α-Ga2O3 (R-3c), -1% uniaxial strain along [0001] by GGA-PBEsol → mean atomic volume 9.6 Å3/atom [experiment: unstrained Ga2O3 (C2/m): volume = 10.44 Å³/atom (273 K, diffraction)]
Si4CGe3 (Amm2, orthorhombic), under uniaxial strain of +1.6% in the [010] direction by PBE+D3(BJ) → mean atomic volume 18.4 Å3/atom
VSi2C2Sn (P3m1, trigonal) by PET-OMat-S (machine-learned potential) → mean atomic volume 13.9 Å3/atom
KBiGe2P4 (I-4, tetragonal) by GGA-PBE → mean atomic volume 24.6 Å3/atom
ordered In0.375Al0.625Sb (Cm, monoclinic) by PET-OMat-S (machine-learned potential) → mean atomic volume 32.4 Å3/atom
ordered Sn0.5Si0.5C (P-4m2, tetragonal) by GGA-PBEsol → mean atomic volume 12.9 Å3/atom
CdHgBe3Se5 (Imm2, orthorhombic), under uniaxial strain of +1.2% in the [100] direction by MACE-MPA-0+D3(BJ) (machine-learned potential) → mean atomic volume 21.2 Å3/atom
InAgO (P-42m, tetragonal) by r²SCAN → mean atomic volume 20.1 Å3/atom
ordered InSe0.625S0.375 (P3m1, trigonal) by PBE+D3(BJ) → mean atomic volume 28.1 Å3/atom
cubic PdS2 by GGA-PBE → mean atomic volume 17.6 Å3/atom [experiment: PdS2 (Pbca): volume = 18.99 Å³/atom (diffraction)]
alpha-cristobalite SiO2 (P41212) by r²SCAN+rVV10 → mean atomic volume 13.5 Å3/atom [experiment: volume = 14.11 Å³/atom (10 K, diffraction)]
MgLiBi (F-43m, cubic) by r²SCAN+D3(BJ) → mean atomic volume 22.3 Å3/atom
LiRuIn2 (Fm-3m, cubic) by LDA → mean atomic volume 16.0 Å3/atom [experiment: volume = 16.69 Å³/atom (diffraction)]
defect stannite ZnIn2Se4 by GGA-PBE → mean atomic volume 28.3 Å3/atom [experiment: ZnIn2Se4 (I-4): volume = 26.60 Å³/atom (diffraction)]
WRu (P4/mmm, tetragonal) by r²SCAN → mean atomic volume 14.7 Å3/atom
TiPdAgIn (F-43m, cubic), under 4 GPa by GGA-PBE → mean atomic volume 17.1 Å3/atom